Calculated properties

Crystal	Symmetry	System	Theory	Remark	Result	experimental value
ordered Ga0.75Al0.25N	Pmc2_1	-	PET-OMAD-S (machine-learned potential)	-	average volume per atom 11.2 Å3/atom	-
MnFePtPd	Pmmm	-	r2SCAN+rVV10	doubtful: the average over energy may be far from the value at the Fermi level itself, and can even change the other way	DOS within ~0.4 eV of EF 0.587 states/eV per atom	-
Ni2Cl3Br	C2/m	+3% biaxial strain in the (001) plane, other dimensions held	rev-vdW-DF2	-	harmonic mean of the directional hole effective masses 1.191 m0; largest local spin magnetic moment μ_spin 1.436 μ_B; total energy per atom referenced to zero strain 11.74 meV atom⁻¹; average in-plane normal stress (+ tensile, − compressive) 3.207 GPa	-
ordered Ba0.5Ca0.5Al4	C2/m	-	PET-OMAD-S (machine-learned potential)	doubtful	heat of formation -0.19 eV per atom	-
PbRuSe4	Cmmm	-	DFT-PBEsol	-	net spin moment 0.00 Bohr magnetons per atom	-
WMoSe4	-	sheet, -1% biaxial strain in its plane	DFT-PBE	-	harmonic mean of the directional hole effective masses 0.556 m0; total energy per atom referenced to zero strain 3.077 meV atom⁻¹; average in-plane stress σ2D (+ tensile, − compressive) -1.434 N/m	-
SnO	Cmc2_1	-	PBE+D3(BJ)	-	a 4.585 Å; b-axis length 5.146 Å; c-axis length 11.87 Å; crystal density 6.388 g/cc; average nearest-neighbour interatomic distance 2.168 Å; minimum first-shell distance around Sn 2.167 Å	a = 5, b = 5.72, c = 11.12 Å (diffraction, on the paper's own axes); SnO (tetragonal, P4/nmm): density 6.446 g/cm³
InAuSb2	P-4m2	-	PET-MAD-S 1.6 (machine-learned potential)	doubtful: it relaxed to a cell whose proportions differ from the given one's by over 8%	heat of formation 0.03 eV per atom	-
KBiS2	Imma	-	revPBE	-	energy per atom referenced to the R-3m atomic arrangement 153.5 meV atom⁻¹	-
AgCuAs2S2	Pmn21	-1.5% uniaxial strain along [100]	PET-OMAD-S (machine-learned potential)	-	total energy per atom referenced to zero strain 0.744 meV atom⁻¹; uniaxial tensile stress (negative in compression) -0.762 GPa	-
ordered MgSn0.5Si0.5O3	R3	-	r2SCAN+rVV10	-	heat of formation -2.73 eV per atom	-
Hg6SSe4Te	P3m1	-	MACE-MPA-0 (machine-learned potential)	-	heat of formation -0.18 eV per atom	-
K2NiF4-type Sr2SnO4	I4/mmm	-	DFT-PBEsol	without LO-TO splitting	top zone-centre optical mode 698 1/cm	-
Zn2Al2O5	P6_3/mmc	-	PBEsol+D3(BJ)	-	average volume per atom 10.1 Å3/atom	-
ordered Ba0.25Sr0.75F2	R-3m	+0.5% biaxial strain in the (0001) plane	PET-MAD-S 1.6+D3(BJ) (machine-learned potential)	-	average volume per atom 17.0 Å3/atom	-
RbK2Mn2F7	I4/mmm	-	MACE-MPA-0 (machine-learned potential)	not the ground state; without LO-TO splitting	top zone-centre optical mode 381 1/cm	-
ordered In0.75Ga0.25Te	P3m1	-	GW (G₀W₀@PBE)	-	calculated smallest direct gap 0.761 eV	-
GdZn2Ge	Pnma	-	PBE+U	-	a 7.801 Å; b-axis length 7.345 Å; c-axis length 5.539 Å	-
PbSi9	I-4	+5.4% shear strain between [110] and [001]	DFT-r2SCAN	doubtful: the gap is so narrow that the bands may be inverted	harmonic mean of the directional hole effective masses 0.219 m0	-
La2YLuO6	P3m1	at 3 GPa	MACE-MPA-0 (machine-learned potential)	-	average volume per atom 14.5 Å3/atom	-
SrMn2As2	P-3m1	-	DFT-PBE	-	largest local spin magnetic moment μ_spin 3.588 μ_B	ordered moment 3.6 μB (trigonal CaAl2Si2-type, for Mn, neutron diffraction)
RbLaS2	R-3m	-1.6% uniaxial strain along [0001]	DFT-PBE	-	calculated smallest direct gap 2.832 eV	-
TiGe2	Immm	-	RPBE	-	electronic DOS g(EF) 0.614 states/eV per atom; average Fermi velocity 5.493 10⁵ m/s	-
LuPtSn	P-62m	-	DFT-r2SCAN	-	a 7.407 Å; c-axis length 3.952 Å; crystal density 12.97 g/cc; average nearest-neighbour interatomic distance 2.843 Å; minimum first-shell distance around Lu 2.990 Å; longest Lu bond length in the first coordination shell 3.287 Å	a = 7.382, c = 3.902 Å (Fe2P type)